First-principles data

We ran hybrid DFT (HSE06) on Ag$_{2}$CdGeS$_{3}$Te (space group P1) and found that its volume is 25.3 Å³/atom.
When Ag$_{2}$GaBiGeO$_{6}$ (space group C2) is calculated with DFT-PBEsol, the volume is 14.6 Å³/atom.
We ran mBEEF on YCoGa$_{5}$ (space group P4/mmm) and found that its volume is 16.8 Å³/atom.
We ran vdW-DF2 on Hg2Pb3SnS6 (space group P3m1) and found that its volume is 27.2 Å³/atom.
When V$_{2}$Se$_{3}$SH$_{2}$ (space group Pm) is calculated with HSE06+D3, the volume is 14.4 Å³/atom.
We ran PET-OMat-S (machine-learned potential) on VNbO$_{4}$ (space group P2$_{1}$/m) and found that its volume is 19.1 Å³/atom.
When C12H12Cl4AuN2 (space group P-1) is calculated with rVV10, the volume is 11.7 Å³/atom.
When Fe$_{8}$Zn (space group I4/mmm) is calculated with DFT (r2SCAN), the volume is 11.9 Å³/atom.
When WIrNi$_{4}$ (space group F$\bar{4}$3m) is calculated with MACE-MPA-0 (machine-learned potential), the volume is 12.0 Å³/atom.
In the lab, SbPOCl8 (Pnma) at ambient pressure shows a volume of 26.86 Å³/atom (diffraction). When SbPOCl8 (space group Pnma) (at 0.5 GPa) is calculated with rVV10, the volume is 25.0 Å³/atom.
We ran AM05 on CaInI$_{3}$ (space group R3m) and found that its volume is 47.6 Å³/atom.
As measured, Fe2Sn (P63/mmc) has a volume of 13.45 Å³/atom (diffraction). When Fe$_{2}$Sn (space group P$\bar{3}$m1) is calculated with DFT (LDA), the volume is 13.7 Å³/atom.